compound; space group; system; method; remark; result; measured
Ca-Sn compound Ca₃Sn; P6₃/mmc; (0001)-oriented surface, 8.3-Å-thick slab; r2SCAN; -; E_surf 0.7 J m-2; -
Y-Sc-In-Al compound YScInAl; F4̄3m; -; MACE-MPA-0 (machine-learned potential); without LO-TO splitting; highest phonon wavenumber at q = 0 (without LO–TO splitting) 213 cm^-1; -
indium chromium oxide InCrO₃; R3̄; -; PBEsol+DMFT; -; "largest screened d-shell local moment in the paramagnetic phase 2.931 μ_B; highest instantaneous on-site magnetic moment of the d electrons 3.066 μ_B"; -
Sr-Ir-Ga compound Sr₂IrGa₂; C2/m; (010)-oriented surface, 8.7-Å-thick slab; LDA; -; work function 2.7 eV; -
GaAl₂Cd₃As₃Se₃; Cm; -; r2SCAN; -; electron band mass 0.10 m₀; -
CrYO₄F; C2/m; -; HISS; -; "calculated largest energy gap near the Fermi level 4.666 eV; calculated occupied-unoccupied gap 4.666 eV"; -
Mo3Ag; Cmmm; (010) surface, 8.7 Å film; EAM (force field); -; E_surf 1.7 J m-2; -
indium gallium aluminum selenide InGa₂AlSe₆; C2/c; (001)-oriented surface, 13.0-Å-thick slab; r2SCAN; -; electron affinity 4.8 eV; -
SnAt₂; P6₃mc; two-dimensional crystal, layer count 1; HSE06; -; ionization potential 5.8 eV; -
yttrium tungsten oxide YWO₄; Cmmm; neutral tungsten on the yttrium site, 24-atom supercell; vdW-DF-C09; -; D(E) averaged from about 0.4 eV below to about 0.4 eV above EF 0.442 states/eV per atom; -
Ir-Ni-Sn compound IrNiSn₄; P4/mmm; (101)-oriented surface, 10.9-Å-thick slab; HSE06; -; D(E) averaged from about 0.2 eV below to about 0.2 eV above EF 0.231 states/eV per atom; -
Ti-Sn compound Ti₂Sn; P6₃/mmc; -; PBEsol; -; D(E) averaged from about 0.4 eV below to about 0.4 eV above EF 0.912 states/eV per atom; -
Mg4Ag3; R-3; neutral Ag-on-Mg antisite (next to 6 Ag and 2 Mg), 28-atom cell, Ag-rich; PBEsol; -; formation energy -0.3 eV; -
Mg₂Si (dimagnesium silicide); Fm3̄m; chromium at the magnesium position, 1 out of 32; r2SCAN+rVV10; doubtful: it includes the strain energy of another functional's geometry; energy of substitution 1.2 eV; -
Mn-Cu-In compound MnCu₂In; Fm3̄m; (110)-oriented surface, 6.5-Å-thick slab; PBEsol; -; magnetization M 1.0 μB/atom; -
barium platinum silicide Ba₂PtSi; Amm2; zinc at the silicon position, 1 out of 8; r2SCAN; -; "lattice parameter along the a axis 4.521 Å; b-axis lattice constant 5.080 Å; cell parameter along the c axis 10.97 Å; mean dopant–neighbour distance over the 2 closest atoms 2.556 Å; relative variation of the volume per atom 0.378 %"; -
Ta-Nb-W-Ir compound Ta₄NbW₃Ir₂; Amm2; -; PBEsol; doubtful: it relaxed to a cell whose proportions differ from the given one's by over 8%; ΔHf -0.2 eV/atom; -
TaHf₂Se₃Te₃; P3m1; neutral tellurium self-interstitial, 36-atom supercell; HSE06+D3(BJ); doubtful: a reported test of magnetic order or of stability may not show what is said of it; D(E) averaged from about 0.4 eV below to about 0.4 eV above EF 0.175 states/eV per atom; -
Pd-In compound Pd₃In; Pm3̄m; (311)-oriented surface, 4.8-Å-thick slab; HISS; -; calculated electronic band gap 0.0 eV; -
Ga₄NAs₂Sb; I4̄2m; -; HSE12; -; calculated electronic band gap 1.3 eV; -
Ba3LaO4; C2/m; neutral N interstitial, 32-atom cell, from the pure elements; HSE06; doubtful: it includes the strain energy of another functional's geometry; formation energy -0.3 eV; -
In₆Au₂AgNi₃Pd₃; R3; -; PET-OMat-S (machine-learned potential); -; average volume per atom 19 A^3/atom; -
L10 CuAu; -; gallium at the copper position, 1 out of 16; r2SCAN; -; relative variation of the volume per atom 0.659 %; -
Zn₆S₂SeTe₃; Cm; neutral tellurium vacancy (site 3 of 3), supercell size: 36 atoms, reference: pure elements; r2SCAN; -; formation energy 2.9 eV; -
pyrite-type plumbic oxide; -; (001)-oriented surface, 8.1-Å-thick slab; HSE06; -; electron affinity 7.1 eV; -
AuO; P21/c; (110) surface, 7.8 Å film; HSE06; -; electron affinity 6.4 eV; -
Hf₄C₂AsTe; P6̄m2; nitrogen at the carbon position, 1 out of 8; r2SCAN+SOC; -; D(E) averaged from about 0.4 eV below to about 0.4 eV above EF 0.256 states/eV per atom; -
cesium rubidium bismuth fluoride CsRb₂BiF₆; R3; neutral fluorine vacancy (site 2 of 2), supercell size: 40 atoms, reference: pure elements; LDA; doubtful: it includes the strain energy of another functional's geometry; formation energy 5.2 eV; -
Co-Au-Cu-Sn compound Co₂AuCuSn₄; P3̄m1; (101̄0)-oriented surface, 10.5-Å-thick slab; TM; -; D(E) averaged from about 0.2 eV below to about 0.2 eV above EF 0.731 states/eV per atom; -
strontium gold fluoride SrAuF₄; I4/mcm; oxygen at the fluorine position, 1 out of 16; HSE06; doubtful: this method may have relaxed the cell to another structure than the given one; energy of substitution 1.2 eV; -
MgGa2GeN4; I-42m; -; r2SCAN; -; electron band mass 0.21 m₀; -
ZnP₂ (zinc diphosphide); Pna2₁; (100)-oriented surface, 18.4-Å-thick slab; PBEsol; -; calculated smallest valence-to-conduction band gap at the same k-point 1.559 eV; bulk ZnP2 (P41212): smallest direct gap 2.46 eV (optical spectra)